Simulation summary

Cu$_3$NbSeS$_3$ (R3m, No. 160), at 300 K
functional: r2SCAN
lattice thermal conductivity κ$_L$ in the a direction: 4.5 W m⁻¹ K⁻¹
lattice thermal conductivity along [010]: 4.5 W m⁻¹ K⁻¹
κ$_{lat}$ (c axis): 5.1 W m⁻¹ K⁻¹

hexagonal close-packed rhenium, at 600 K
functional: r2SCAN
remark: metallic, and in good metals electrons carry most of the heat; by r2SCAN, their part is 49 W/(m K) at 300 K; the lattice part leaves out scattering by electrons, so may be too high
phonon thermal conductivity (κ$_{ph}$): 24 W m⁻¹ K⁻¹
κ$_L$ (isotopically pure): 24 W m⁻¹ K⁻¹
lattice thermal conductivity at a grain size of 100 nm: 17 W m⁻¹ K⁻¹
lattice thermal diffusivity (D$_{lat}$): 8.5 mm²/s
volumetric heat capacity at constant volume: 2.79 MJ/(m³ K)
anharmonic linewidth/frequency (heat-capacity-weighted, %): 0.66

C15 TiCo$_2$ (Fd$\bar{3}$m, No. 227), at 300 K
functional: r2SCAN
remark: metallic, and in good metals electrons carry most of the heat; the lattice part leaves out scattering by electrons, so may be too high
phonon thermal conductivity (κ$_{ph}$): 12 W m⁻¹ K⁻¹
κ$_L$ (isotopically pure): 12 W m⁻¹ K⁻¹
lattice thermal conductivity at a grain size of 100 nm: 9.7 W m⁻¹ K⁻¹
lattice thermal diffusivity (D$_{lat}$): 4.0 mm²/s
volumetric heat capacity at constant volume: 3.07 MJ/(m³ K)
anharmonic linewidth/frequency (heat-capacity-weighted, %): 0.88

BaY$_2$O$_4$ (barium yttrium oxide) (Pnma, No. 62), at 300 K
functional: r2SCAN
phonon thermal conductivity (κ$_{ph}$): 5.3 W m⁻¹ K⁻¹
κ$_L$ (isotopically pure): 5.3 W m⁻¹ K⁻¹
lattice thermal conductivity at a grain size of 100 nm: 3.7 W m⁻¹ K⁻¹
lattice thermal diffusivity (D$_{lat}$): 2.3 mm²/s
volumetric heat capacity at constant volume: 2.26 MJ/(m³ K)
anharmonic linewidth/frequency (heat-capacity-weighted, %): 2.1
lab value: thermal conductivity 3.9 W/(m K) (polycrystal, 88% dense, 298 K, laser flash with Neumann-Kopp heat capacity)

BaP$_4$Te$_2$ (Pnma, No. 62), at 300 K
functional: r2SCAN+rVV10
phonon thermal conductivity (κ$_{ph}$): 2.2 W m⁻¹ K⁻¹
κ$_L$ (isotopically pure): 2.3 W m⁻¹ K⁻¹
lattice thermal conductivity at a grain size of 100 nm: 1.9 W m⁻¹ K⁻¹
lattice thermal diffusivity (D$_{lat}$): 1.6 mm²/s
volumetric heat capacity at constant volume: 1.36 MJ/(m³ K)
anharmonic linewidth/frequency (heat-capacity-weighted, %): 0.97

Mg$_4$CdSe$_5$ (magnesium cadmium selenide) (P3m1, No. 156), at 300 K
functional: r2SCAN+rVV10
phonon thermal conductivity (κ$_{ph}$): 7.9 W m⁻¹ K⁻¹
κ$_L$ (isotopically pure): 8.4 W m⁻¹ K⁻¹
lattice thermal conductivity at a grain size of 100 nm: 4.8 W m⁻¹ K⁻¹
lattice thermal diffusivity (D$_{lat}$): 5.4 mm²/s
volumetric heat capacity at constant volume: 1.45 MJ/(m³ K)
anharmonic linewidth/frequency (heat-capacity-weighted, %): 1.1

ZnFeP2O7 (P-1), at 600 K
functional: r2SCAN+U
lattice thermal conductivity κ$_L$ in the a direction: 1.4 W m⁻¹ K⁻¹
lattice thermal conductivity along [010]: 1.9 W m⁻¹ K⁻¹
κ$_{lat}$ (c axis): 1.6 W m⁻¹ K⁻¹

AuRhS2 (R-3m), at 600 K
functional: r2SCAN
phonon thermal conductivity (κ$_{ph}$): 12 W m⁻¹ K⁻¹
κ$_L$ (isotopically pure): 12 W m⁻¹ K⁻¹
lattice thermal conductivity at a grain size of 100 nm: 7.5 W m⁻¹ K⁻¹
lattice thermal diffusivity (D$_{lat}$): 5.8 mm²/s
volumetric heat capacity at constant volume: 2.11 MJ/(m³ K)
anharmonic linewidth/frequency (heat-capacity-weighted, %): 2.2

NiFe2(PO4)3 (R-3c), at 600 K
functional: r2SCAN+U
remark: metallic, and in good metals electrons carry most of the heat; the lattice part leaves out scattering by electrons, so may be too high
phonon thermal conductivity (κ$_{ph}$): 1.5 W m⁻¹ K⁻¹
κ$_L$ (isotopically pure): 1.5 W m⁻¹ K⁻¹
lattice thermal conductivity at a grain size of 100 nm: 1.4 W m⁻¹ K⁻¹
lattice thermal diffusivity (D$_{lat}$): 0.49 mm²/s
volumetric heat capacity at constant volume: 3.04 MJ/(m³ K)
anharmonic linewidth/frequency (heat-capacity-weighted, %): 7.4

Cu$_2$NiO$_4$ (copper nickel oxide) (C2/c, No. 15), at 600 K
functional: r2SCAN+U
lattice thermal conductivity κ$_L$ in the a direction: 3.5 W m⁻¹ K⁻¹
lattice thermal conductivity along [010]: 4.4 W m⁻¹ K⁻¹
κ$_{lat}$ (c axis): 3.6 W m⁻¹ K⁻¹

O3-NaScO$_2$ (R$\bar{3}$m, No. 166), at 600 K
functional: r2SCAN
lattice thermal conductivity κ$_L$ in the a direction: 7.0 W m⁻¹ K⁻¹
lattice thermal conductivity along [010]: 7.0 W m⁻¹ K⁻¹
κ$_{lat}$ (c axis): 3.3 W m⁻¹ K⁻¹

Cu$_2$MnHfS$_4$ (copper manganese hafnium sulfide) (I$\bar{4}$2m, No. 121), at 300 K
functional: r2SCAN
lattice thermal conductivity κ$_L$ in the a direction: 3.3 W m⁻¹ K⁻¹
lattice thermal conductivity along [010]: 3.3 W m⁻¹ K⁻¹
κ$_{lat}$ (c axis): 2.9 W m⁻¹ K⁻¹

Sr3MgSi2O8 (C2/c), at 300 K
functional: r2SCAN
phonon thermal conductivity (κ$_{ph}$): 2.0 W m⁻¹ K⁻¹
κ$_L$ (isotopically pure): 2.0 W m⁻¹ K⁻¹
lattice thermal conductivity at a grain size of 100 nm: 1.8 W m⁻¹ K⁻¹
lattice thermal diffusivity (D$_{lat}$): 0.84 mm²/s
volumetric heat capacity at constant volume: 2.38 MJ/(m³ K)
anharmonic linewidth/frequency (heat-capacity-weighted, %): 3.6

SrAu$_2$O$_4$ (strontium gold oxide) (I4$_1$/a, No. 88), at 300 K
functional: r2SCAN
lattice thermal conductivity κ$_L$ in the a direction: 14 W m⁻¹ K⁻¹
lattice thermal conductivity along [010]: 14 W m⁻¹ K⁻¹
κ$_{lat}$ (c axis): 17 W m⁻¹ K⁻¹

K3LiSi4 (Pnma), at 300 K
functional: r2SCAN
phonon thermal conductivity (κ$_{ph}$): 0.57 W m⁻¹ K⁻¹
κ$_L$ (isotopically pure): 0.58 W m⁻¹ K⁻¹
lattice thermal conductivity at a grain size of 100 nm: 0.52 W m⁻¹ K⁻¹
lattice thermal diffusivity (D$_{lat}$): 0.43 mm²/s
volumetric heat capacity at constant volume: 1.32 MJ/(m³ K)
anharmonic linewidth/frequency (heat-capacity-weighted, %): 4.9

AgCuF$_6$ (silver copper fluoride) (P312, No. 149), at 600 K
functional: r2SCAN
lattice thermal conductivity κ$_L$ in the a direction: 3.4 W m⁻¹ K⁻¹
lattice thermal conductivity along [010]: 3.4 W m⁻¹ K⁻¹
κ$_{lat}$ (c axis): 5.8 W m⁻¹ K⁻¹